We ran G0W0@r2SCAN on lithium beryllium phosphate (LiBePO4) [R3] (start: r²SCAN) and found that its minimum direct band gap E_g (G0W0 on r2SCAN) is 10.13 eV and its smallest vertical gap minus band gap by single-shot GW on r2SCAN orbitals is 0.11 eV.
We ran G0W0@r2SCAN on Mg3BN3 [P63/m] (start: r²SCAN) and found that its minimum direct band gap E_g (G0W0 on r2SCAN) is 4.24 eV and its smallest vertical gap minus band gap by single-shot GW on r2SCAN orbitals is 0.58 eV.
We ran G0W0@r2SCAN on sodium lanthanum disulfide (NaLaS2) [R-3m] and found that its minimum direct band gap E_g (G0W0 on r2SCAN) is 4.42 eV and its smallest vertical gap minus band gap by single-shot GW on r2SCAN orbitals is 0.50 eV.
When TlI [Cmcm] (start: r²SCAN) is calculated with G0W0@r2SCAN, the minimum direct band gap E_g (G0W0 on r2SCAN) is 3.27 eV and the smallest vertical gap minus band gap by single-shot GW on r2SCAN orbitals is 0.00 eV. In experiments on TlI (Cmcm), the band gap is 2.87 eV (single crystal, 2 K, polarised reflectance).